* rhombohedral MgMoF$_6$ (R-3), neutral Mg antisite on the Mo site (MgMo), 32-site supercell: MGGAC density of states within about 0.4 eV of the Fermi level 0.270 states/eV per atom, spin polarisation near the Fermi level 94.93 %, net spin moment of the cell 3.999 μB, largest spin moment on one atom 1.186 μB
* pyrite-type magnesium dioxide, substitutional Ga on the Mg site (GaMg), on 1 of 16 sublattice sites: HSE calculated widest gap near the Fermi level 4.085 eV, calculated gap between filled and empty levels 1.277 eV, net spin moment of the cell 1 μB, largest spin moment on one atom 0.278 μB; vs measured: MgO2 (Pa-3): optical gap = 4.41 eV (nanostructure, UV-Vis absorption)
* orthorhombic VPd (Pnma), (110) face, 5.9 Å thick layer: GGA-PBEsol magnetic moment 0.4 μB per atom
* tetragonal Fe$_4$Co$_2$PtNi (P4/mmm), neutral Fe antisite on the Co site (FeCo), 32-atom cell, chemical potentials of the pure elements: r²SCAN (remark: doubtful: it includes the strain energy of another functional's geometry) formation energy 0.2 eV
* CaAu6Zn6 (P6/mmm), neutral H interstitial, 39-atom cell: r2SCAN+SOC density of states within about 0.4 eV of the Fermi level 0.294 states/eV per atom
* cubic ZrMoZn$_4$ (F-43m), substitutional Nb on the Mo site (NbMo), on 1 of 4 sublattice sites: GGA-PBEsol density of states within about 0.4 eV of the Fermi level 0.727 states/eV per atom
* monoclinic Ta$_5$Nb$_2$MoC$_8$ (C2/m): MVS density of states within about 0.4 eV of the Fermi level 0.312 states/eV per atom
* Hf2Co4Ga3 (C2/m), (110) surface, 11.1 Å film: WC density of states within about 0.2 eV of the Fermi level 0.768 states/eV per atom, spin polarisation near the Fermi level -16.23 %, largest spin moment on one atom 0.641 μB
* trigonal Sn$_5$S$_6$Se$_4$ (P-3m1), neutral Se vacancy defect (VSe) (site 2 of 2), 45-atom cell, chemical potentials of the pure elements: HSE06+D3(BJ) (remark: doubtful: it includes the strain energy of another functional's geometry) formation energy 1.7 eV
* tetragonal K$_2$CdSnS$_4$ (I-42m), (001) face, 13.4 Å thick layer: HSE surface energy 0.7 J/m²
* monoclinic In$_3$Al$_2$AsSb$_4$ (C2): r²SCAN electron effective mass 0.05 electron masses
* rhombohedral Ti$_4$Co$_7$Ge$_3$Si$_3$ (R3m), neutral Ge antisite on the Co site (GeCo) (6-fold site), 34-atom cell, chemical potentials of the pure elements: LAK (remark: doubtful: it includes the strain energy of another functional's geometry) formation energy 4.6 eV
* orthorhombic BaIrPdIn$_2$ (Cmme), substitutional Cd on the In site (CdIn) (5-fold site), on 1 of 12 sublattice sites: r²SCAN substitution energy 0.6 eV
* trigonal FeCo$_3$Ni$_8$ (P-31m), (10-10) face, 11.0 Å thick layer: r²SCAN magnetic moment 1.2 μB per atom
* rhombohedral Cl6Li2RbY (R-3), neutral V_Cl center, 40-atom cell, μ_i = μ_i(pure element): r2SCAN+D3(BJ)-ATM (remark: doubtful: it includes the strain energy of another functional's geometry) formation energy 4.9 eV
* monoclinic Hf$_4$Zr$_2$CN$_5$ (C2/m), neutral N vacancy defect (VN) (site 3 of 3), 36-site supercell: r²SCAN mean outward shift of the defect site's first shell of neighbours 0.049 Å, largest shift of a host atom 0.074 Å